Calculated properties

Compound & Space group & Theory & Remark & Result & measured \\
\hline
langasite-type Sr$_3$Ga$_3$TaSi$_2$O$_{14}$ & - & r2SCAN & of the electrons alone, at long wavelengths & refractive index 1.79; birefringence 0.0580 & - \\
wurtzite-derived BeSiN$_2$ & - & vdW-DF-cx & - & elastic constant C33 510 GPa; elastic constant C44 153 GPa; elastic constant C66 180 GPa & - \\
A15 Nb$_3$Pb & - & MS2 & - & net moment 0.00 μB/atom & - \\
spinel CdCr$_2$O$_4$ & Fd$\bar{3}$m & PBE+U & - & electronic permittivity 5.44 & electronic permittivity = 4.6 (cubic spinel, single crystal, infrared reflectivity fit) \\
Eu$_3$S$_4$ & I$\bar{4}$3d & optB88-vdW & - & spin moment of Eu 6.45 μB & - \\
Zn$_3$In$_2$S$_6$ & P3m1 & PBEsol & - & energy of formation -0.65 eV/atom & - \\
Ru2Ge3 & P-4c2 & r2SCAN-L & - & lattice constant a 5.764 Å; lattice constant c 9.339 Å & a = 5.67, c = 9.184 Å (diffraction) \\
HoRh & Pm-3m & r2SCAN & - & lattice constant a 3.380 Å & a = 3.377 Å (CsCl type, 298 K) \\
skutterudite EuRu$_4$Sb$_{12}$ & - & PBEsol & - & energy of formation -0.33 eV/atom & - \\
α-NbO$_2$ & I4$_1$/a & PET-MAD (a learned potential that was trained on r2SCAN), at its own relaxed structure and not DFT's & - & energy of formation -2.79 eV/atom & formation enthalpy = -812 kJ/mol, or -2.81 eV/atom (298 K) \\
orthorhombic ZnSiN2 & Pna21 & vdW-DF2 & - & energy of formation -0.72 eV/atom & - \\
Y$_3$Sc$_2$Al$_3$O$_{12}$ garnet & - & rVV10 & - & volume 12.1 Å³/atom & volume = 11.55 Å³/atom (diffraction) \\